DFT (LDA) predicts that C2CuN2Se2 in C2/m has a net magnetic moment μ of 0.07 μ_B/atom.
DFT (PBEsol) predicts that Mn7Pd9 in I4/mmm (remark: not the ground state) has a V/N of 14.4 Å³/atom.
DFT (r2SCAN) gives GdRu2GeC in Cmcm (remark: doubtful: it includes the strain energy of another functional's geometry) a formation energy from the elements of -0.55 eV per atom.
Measurements on unstrained NbB (Cmcm) find a volume of 11.39 Å³/atom (diffraction). DFT (r2SCAN) gives CrB-type NbB in Cmcm ((010) biaxial strain, ε = +3%) a V/N of 12.0 Å³/atom.
DFT (r2SCAN) gives Co2AlGa2 in P-3m1 a density ρ of 7.093 g/cm3, a mean nearest-neighbor separation of 2.403 angstrom, a unit-cell parameter a of 3.991 angstrom, a lattice constant c of 4.824 angstrom and a mean distance between the gallium site and the 11 closest atoms of 2.646 angstrom.
DFT (r2SCAN) predicts that Ru2NiSn in P4/mmm has a frequency of the lowest Γ-point optical mode (negative values denote imaginary frequencies) of 68.86 cm⁻¹.
vdW-DF predicts that CS2 in P42/mnm ((001) biaxial strain, ε = +1.5%) has a total energy per atom referenced to zero strain of 0.346 meV per atom and an average of the two in-plane principal stresses (tension taken as positive) of 0.122 GPa.
DFT (r2SCAN) gives ordered W1.5Mo0.5Si in Fmm2 a maximum first-shell bond length around tungsten of 3.183 angstrom.
DFT (r2SCAN) gives TaNbPd in P4/nmm (-4.5% biaxial strain in the (001) plane) a unit-cell parameter a of 3.143 angstrom, a lattice constant c of 9.949 angstrom, a density ρ of 12.85 g/cm3, a mean nearest-neighbor separation of 2.711 angstrom, a minimum distance from Nb to its nearest neighbors of 2.778 angstrom and a maximum first-shell bond length around niobium of 3.437 angstrom.
DFT (r2SCAN) gives UPtSn in F-43m (remark: doubtful) a Hill-averaged shear modulus GH of 39.70 GPa, a VRH Young's modulus of 107.2 GPa, an elastic tensor component C11 of 167.9 GPa, an elastic tensor component C12 of 94.61 GPa, an elastic tensor component C44 of 41.90 GPa and a Hill-averaged Poisson ratio of 0.350.
DFT (r2SCAN) predicts that Ca2FePtO6 in R-3 has a net magnetic moment μ of 0.40 μ_B/atom.
hybrid DFT (HSE06) gives BeCd2SSe2 in Imm2 (constrained to the BeZn2SSe2 lattice) a computed band-gap energy of 2.62 eV.
DFT (LDA) predicts that BaFeSeO6 in P312 has a largest local magnetic moment (spin contribution) of 1.655 Bohr magnetons.
RPA@r2SCAN predicts that ordered CsBaP0.5As0.5 in P4mm has a formation energy from the elements of -0.87 eV per atom.
DFT (r2SCAN) gives ZnGa3AsTe4 in P1 a density ρ of 5.495 g/cm3, a mean nearest-neighbor separation of 2.536 angstrom, a unit-cell parameter a of 7.241 angstrom, a lattice parameter b of 7.252 angstrom, a lattice constant c of 11.09 angstrom and a mean distance between the gallium site and the 4 closest atoms of 2.603 angstrom.
rMS-RPBEl gives PdNi6Au3Sn2 in P-3m1 (remark: doubtful: it includes the strain energy of another functional's geometry) a formation energy from the elements of -0.09 eV per atom.